[PBE+D3(BJ)] Nb₂O₅ in No. 11, +2.4% [100] uniaxial strain: mean atomic volume = 12.9 A^3/atom [expt.: unstrained Nb2O5 (C2/c): volume 11.91 Å³/atom (diffraction)]